Calculated properties

r2SCAN shifted to the HSE06 gap predicts that Mg₂GeO₄ (space group Fd3̄m, no. 227) has a refractive index at long wavelengths of 1.74, an electronic permittivity of 3.03, a refractive index at 589 nm of 1.76, a Abbe number of 55, an onset of direct absorption at 1 per μm of 5.23 eV and a theoretical onset above band gap of 0.01 eV. As measured, Mg2GeO4 (Fd-3m) has a refractive index of 1.769 (powder, at 589 nm, grain immersion in white light). DFT-r2SCAN predicts that Cu₃Nb (space group Pmmn, no. 59) has a field gradient Vzz (Nb) of -4.30 ×10²¹ V/m², a field gradient's asymmetry (Nb) of 0.91, a quadrupole coupling size (Nb) of 33.2 MHz and a highest NQR line (Nb) of 5.15 MHz. r2SCAN+rVV10 gives Ta₂O₅ (space group C2/m, no. 12) a formation energy of -3.10 eV per atom. Experimentally, Ta2O5 (phase not stated) has a formation enthalpy of -486 kcal/mol (298 K). DFT-r2SCAN gives Sn₃CuZr₅ (space group P6₃/mcm, no. 193) an electrons per atom (filled shells, Sn 5p) of 3.0 and a band centre from the Fermi level (filled shells, Sn 5p) of -2.53 eV. DFT-r2SCAN predicts that AlCo₅Ti₄ (space group P4/mmm, no. 123) has a mean Bader basin volume (Ti) of 9.7 Å³, a mean Bader basin volume (Co) of 16.8 Å³ and a mean Bader basin volume (Al) of 7.1 Å³. DFT-r2SCAN predicts that Au₅AgPd₂ (space group Pbam, no. 55) has a unscreened plasma energy of free electrons of 6.42 eV, a least unscreened plasma energy over polarisations of 6.29 eV, a lowest plasmon of 21.52 eV, a plasmonic quality −ε1/ε2 at 633 nm of 0.59, a sunlight absorbed by an opaque piece of 34 % and a daylight through a 10 nm film of 34 %. r2SCAN+rVV10 gives Ca₄PI₅ (space group C2/m, no. 12) a theoretical least direct gap with spin-orbit coupling of 2.44 eV. DFT-r2SCAN gives Bi₂O₂S (space group P3̄m1, no. 164) a mean Bader charge (Bi) of 1.79 e, a mean Bader charge (O) of -1.25 e and a mean Bader charge (S) of -1.08 e. DFT-r2SCAN predicts that Pd₄Sr₃Ge₂ (space group C2/m, no. 12) has an elastic constant (C46) of -5.1 GPa. DFT-r2SCAN predicts that Ag5Au5Ga2 (space group C2/m) has a plasma frequency of 6.63 eV, a rms Fermi velocity of 10.6 ×10⁵ m/s, a resistivity times mean free path of 12.2 ×10⁻¹⁶ Ω m², a lowest plasma frequency of 5.95 eV, a highest plasma frequency of 6.98 eV and a resistivity times mean free path along best axis of 11.0 ×10⁻¹⁶ Ω m². DFT-r2SCAN gives LaCrS3 (space group Pnma) a gap slope with pressure of -14.6 meV/GPa, a theoretical gap slope with log volume of 1.31 eV, a theoretical least direct gap slope with log volume of 1.31 eV, a log moment slope with log volume of 0.31 and a hydrostatic bulk modulus of 89.4 GPa. DFT-r2SCAN gives PtIr₂Sc₃ (space group P4/mmm, no. 123) a states at the Fermi level of 0.36 per eV per atom. DFT-r2SCAN predicts that AuAgPd₂Ba₆ (space group R3, no. 146) has a field gradient Vzz (Ag) of -1.63 ×10²¹ V/m² and a field gradient's asymmetry (Ag) of 0.00. DFT-r2SCAN predicts that Al₃Au₄Sc (space group R3̄m, no. 166) has a width of hyperbolic range of 0.00 eV and a mean interband ε2 from 800 to 2500 nm of 46. r2SCAN+rVV10 predicts that CaLi₂At₄ (space group C2/m, no. 12) has a quadrupole coupling size (Ca) of 0.523 MHz and a highest NQR line (Ca) of 0.112 MHz. r2SCAN+U gives NiNa₂Si₄O₁₀ (space group P1̄, no. 2) an effective density of valence states at 300 K of 7.9e+20 per cm³, a distance to the next valence band of its spin of 0.03 eV and a distance to the valence top of the other spin of 0.28 eV. DFT-r2SCAN predicts that Ga₃Pt₄TiLa₂ (space group P4̄m2, no. 115) has a magnetic moment of 0.00 μB per atom. DFT-r2SCAN predicts that Au₂Pd₂Ca₃ (space group C2/m, no. 12) has a mean Bader charge (Ca) of 1.36 e, a mean Bader charge (Pd) of -1.03 e and a mean Bader charge (Au) of -1.02 e. DFT-r2SCAN gives Fe6ZnGe (space group P-6m2) an interband ε2 (3 eV) of 14 and an interband ε2 (5 eV) of 6.6. DFT-r2SCAN gives Y2NiIrZn (space group Imm2) a mean Bader charge (Y) of 1.60 e, a mean Bader charge (Ni) of -0.96 e, a mean Bader charge (Ir) of -1.98 e and a mean Bader charge (Zn) of -0.27 e. r2SCAN shifted to the HSE06 gap gives Rb2AlH2F3 (space group Cmmm) a refractive index at 589 nm (along a) of 1.47, a refractive index at 589 nm (along b) of 1.46 and a refractive index at 589 nm (along c) of 1.46. DFT-r2SCAN gives Al₂Sc₆ON (space group Fm3̄m, no. 225) a mean Bader charge (Sc) of 1.38 e, a mean Bader charge (Al) of -2.30 e, a mean Bader charge (O) of -1.59 e and a mean Bader charge (N) of -2.10 e. DFT-r2SCAN predicts that In₈CoLi₂ (space group P4/mmm, no. 123) has a plasma frequency of 4.66 eV, a rms Fermi velocity of 7.19 ×10⁵ m/s, a resistivity times mean free path of 17.2 ×10⁻¹⁶ Ω m², a lowest plasma frequency of 3.67 eV, a highest plasma frequency of 5.08 eV and a resistivity times mean free path along best axis of 14.6 ×10⁻¹⁶ Ω m². DFT-r2SCAN predicts that Zn₆AuHf₂ (space group P3̄m1, no. 164) has a bulk modulus of 117 GPa. DFT-r2SCAN predicts that Au₂Er₅Sb (space group I4/mcm, no. 140) has a states at Fermi level with spin-orbit coupling of 0.77 per eV per atom. r2SCAN+rVV10 gives NbIn₂Cl₆ (space group P2₁/c, no. 14) a mean Bader charge (In) of 0.85 e, a mean Bader charge (Nb) of 2.18 e and a mean Bader charge (Cl) of -0.64 e. r2SCAN+rVV10 predicts that TlBaVS4 (space group P21/m) has a nearest neighbours (V–S) of 2.13 Å, a nearest neighbours (Ba–S) of 3.12 Å and a nearest neighbours (Tl–S) of 3.22 Å. DFT-r2SCAN gives ordered Ta₀.₅Nb₁.₅Se (space group C2/m, no. 12) an absorption of a small sphere in water (400 to 700 nm) of 14 μm²/μm³ and an absorption of a small sphere in water (700 to 1350 nm) of 4.9 μm²/μm³. r2SCAN + SOC gives AcPdI (space group R-3m) a valence spin splitting of 0.00 meV, a valence spin splitting coefficient α of 0.00 eV Å, a conduction spin splitting of 0.00 meV and a conduction spin splitting coefficient α of 0.00 eV Å. DFT-r2SCAN gives Pd₉Nb₂Sc (space group I4/mmm, no. 139) a colour CIELAB (L*) of 80, a colour CIELAB (a*) of -1, a colour CIELAB (b*) of -2 and a colour CIELAB (C*) of 2. DFT-HSE06 predicts that Rb2Mg2HF5 (space group P4/mmm) has a theoretical least direct gap of 7.60 eV and a theoretical band gap with spin-orbit coupling of 7.48 eV. r2SCAN+U predicts that CeCmCl₅ (space group P2₁/m, no. 11) has a hole mass (along a) of 2.3 m_e and a hole mass (along b) of 4.8 m_e.